{"formula": "cubic Pd₂AgSn", "sg": "Fm-3m, cubic", "case": "(110) facet, 4.5 Å thick film", "xc": "rev-vdW-DF2", "density of states within about 0.2 eV of the Fermi energy [states/eV per atom]": 0.452}
{"formula": "rhombohedral Pb₄SnSe₄Te", "sg": "R-3m, rhombohedral", "case": "(11-20) facet, 6.5 Å thick film", "xc": "PET-MAD-S 1.6 (machine-learned potential)", "surface energy per unit area [J m⁻²]": 0.52}
{"formula": "tetragonal Ni₆InSn", "sg": "P4/mmm, tetragonal", "case": "neutral nickel vacancy defect (next to 8 Ni and 4 Sn), 32-atom cell, chemical potentials of the pure elements", "xc": "DFT-PBEsol", "formation enthalpy [eV]": 1.07}
{"formula": "monoclinic CdGa₅Al₅O₁₆", "sg": "Cm, monoclinic", "case": "germanium atom occupying a gallium lattice site (site 3 of 4), 1/5 substitution", "xc": "HISS", "remark": "doubtful: the moment doesn't fit the electron count, so bands are partly filled on this k-mesh", "calculated widest DOS gap near the Fermi level EF [eV]": 2.627, "calculated HOMO-LUMO gap [eV]": 0.000, "total spin magnetic moment of the cell [μ_B]": 0.500, "largest local spin magnetic moment μ_spin [μ_B]": 0.136}
{"formula": "hexagonal La₃Rh₂NiSn₃", "sg": "P-62m, hexagonal", "case": "(10-10) facet, 6.5 Å thick film", "xc": "PET-OMat-S (machine-learned potential)", "surface energy per unit area [J m⁻²]": 0.90}
{"formula": "MgCu2SiS4", "sg": "Pmn21", "case": "Mo substituting for Mg, 1 in 4", "xc": "MACE-MPA-0 (machine-learned potential)", "substitution energy [eV]": 3.45}
{"formula": "cubic LaYAg₂", "sg": "Fm-3m, cubic", "xc": "DFT-PBEsol", "remark": "without LO-TO splitting", "highest-frequency Γ mode without LO–TO splitting [cm⁻¹]": 124}
{"formula": "orthorhombic Cr₂ZnN", "sg": "Cmcm, orthorhombic", "xc": "DFT-PBEsol", "V/N [Å3/atom]": 10.5}
{"formula": "orthorhombic Ti₃Rh₂NiGaAl₂", "sg": "Amm2, orthorhombic", "case": "neutral rhodium vacancy defect, 27-atom cell, chemical potentials of the pure elements", "xc": "hybrid DFT (HSE06)", "remark": "doubtful: it includes the strain energy of another functional's geometry", "formation enthalpy [eV]": 3.96}
{"formula": "monoclinic Na₂Pb₂S₃", "sg": "C2/m, monoclinic", "xc": "HSE12s", "effective mass of electrons [m_0]": 0.48}
{"formula": "tetragonal YGeS", "sg": "I4/mmm, tetragonal", "case": "(100) facet, 7.5 Å thick film", "xc": "HISS", "density of states within about 0.2 eV of the Fermi energy [states/eV per atom]": 0.276}
{"formula": "orthorhombic AgInS₂", "sg": "Pmn2₁, orthorhombic", "case": "phosphorus atom occupying a sulfur lattice site (next to 1 Ag and 3 In), 1/16 substitution", "xc": "DFT-PBEsol", "substitution energy [eV]": 0.63}
{"formula": "rhombohedral BaMg₂Ag₄Zn", "sg": "R-3m, rhombohedral", "case": "neutral magnesium antisite on the barium site, calculated in a cell of 32 atoms", "xc": "DFT (r2SCAN)", "density of states within about 0.4 eV of the Fermi energy [states/eV per atom]": 0.379}
{"formula": "tetragonal Ag₈Ga", "sg": "I4/mmm, tetragonal", "case": "(100) facet, 8.5 Å thick film", "xc": "rev-vdW-DF2", "density of states within about 0.2 eV of the Fermi energy [states/eV per atom]": 0.346}
{"formula": "tetragonal MgHf₂Ga₉", "sg": "P4/mmm, tetragonal", "case": "neutral hafnium vacancy defect, 24-atom cell, chemical potentials of the pure elements", "xc": "DFT (r2SCAN)", "formation enthalpy [eV]": 1.30}
{"formula": "ZnWO4", "sg": "P2/c", "case": "Re substituting for W, 1 in 4", "xc": "HISS", "calculated HOMO-LUMO gap [eV]": 2.394, "total spin magnetic moment of the cell [μ_B]": 1}
{"formula": "tetragonal PdCuZnAl", "sg": "P4mm, tetragonal", "case": "(110) facet, 8.6 Å thick film", "xc": "DFT-PBEsol", "work function φ [eV]": 4.82}
{"formula": "trigonal SrMg₅P₄", "sg": "P-3m1, trigonal", "xc": "MACE-MPA-0 (machine-learned potential)", "polycrystalline shear modulus in the Voigt-Reuss-Hill approximation [GPa]": 24.57, "Hill Young's modulus EH [GPa]": 64.94, "elastic constant C11 [GPa]": 102.7, "elastic constant C12 [GPa]": 57.79, "elastic constant C13 [GPa]": 32.13, "elastic constant C33 [GPa]": 99.65}
{"formula": "In3GaSe2S2", "sg": "Cm", "xc": "r²SCAN+D3(BJ)", "calculated energy gap [eV]": 1.65}
{"formula": "orthorhombic In₂TeMoO₈", "sg": "Cmmm, orthorhombic", "case": "(010) facet, 3.5 Å thick film", "xc": "r²SCAN+D3(BJ)-ATM", "remark": "doubtful", "work function φ [eV]": 4.70}
{"formula": "cubic TiIrPdCu", "sg": "F-43m, cubic", "case": "(110) facet, 4.3 Å thick film", "xc": "DFT-PBEsol", "remark": "doubtful: the cells may differ in a second way, such as a distortion that only some of them made, so their differences needn't come from the stated change", "work function φ [eV]": 4.60}
{"formula": "tetragonal KAuC₂", "sg": "P4/mmm, tetragonal", "case": "silver atom occupying a gold lattice site, 1/8 substitution", "xc": "vdW-DF", "remark": "doubtful: it includes the strain energy of another functional's geometry", "substitution energy [eV]": 0.65}
{"formula": "HfZr2TiSi8", "sg": "Amm2", "xc": "hybrid DFT (HSE06)", "density of states within about 0.4 eV of the Fermi energy [states/eV per atom]": 0.215}
{"formula": "orthorhombic Mg₃S₂Se", "sg": "Immm, orthorhombic", "case": "(100) facet, 9.3 Å thick film", "xc": "hybrid DFT (HSE06)", "calculated minimum direct band gap [eV]": 2.155}
{"formula": "ilmenite-type CaSnO₃", "case": "(11-20) facet, 11.0 Å thick film", "xc": "hybrid DFT (HSE06)", "E_vac − E_VBM [eV]": 7.28, "measured": "CaSnO3 (Pnma): ionisation energy = 8.207 eV (film, 17 nm, in situ UPS)"}
{"formula": "tetragonal Ca₃Mg₂Ag", "sg": "P4/mmm, tetragonal", "case": "(110) facet, 10.5 Å thick film", "xc": "r²SCAN+D3(BJ)", "density of states within about 0.2 eV of the Fermi energy [states/eV per atom]": 0.840}
{"formula": "trigonal NiCu₅Al₄", "sg": "P3m1, trigonal", "case": "indium atom occupying an aluminum lattice site (site 2 of 4), dopant: In, 8.33%", "xc": "mTASK", "remark": "doubtful", "total spin magnetic moment of the cell [μ_B]": 1.85}
{"formula": "monoclinic Sc₂Br₂Cl", "sg": "C2/m, monoclinic", "case": "neutral bromine vacancy defect (3-fold site), calculated in a cell of 30 atoms", "xc": "r²SCAN+rVV10", "total spin magnetic moment of the cell [μ_B]": 1, "largest local spin magnetic moment μ_spin [μ_B]": 0.170}
{"formula": "palmierite-type Ba₃Nb₂O₈", "case": "germanium atom occupying a niobium lattice site, 1/4 substitution", "xc": "DFT (r2SCAN)", "substitution energy [eV]": 6.13}
{"formula": "TiRuSi", "sg": "Pnma", "case": "(100) surface, 9.0 Å film", "xc": "MS0", "density of states within about 0.2 eV of the Fermi energy [states/eV per atom]": 0.677}
{"formula": "CoRe2O8", "sg": "P-3m1", "xc": "r²SCAN+rVV10", "density of states within about 0.4 eV of the Fermi energy [states/eV per atom]": 0.213, "spin polarization near the Fermi level [%]": -100, "largest local spin magnetic moment μ_spin [μ_B]": 2.705}
{"formula": "tetragonal K₂HgSnSe₄", "sg": "I-42m, tetragonal", "xc": "MS1", "remark": "doubtful: it includes the strain energy of another functional's geometry", "heat of formation [eV per atom]": -0.78}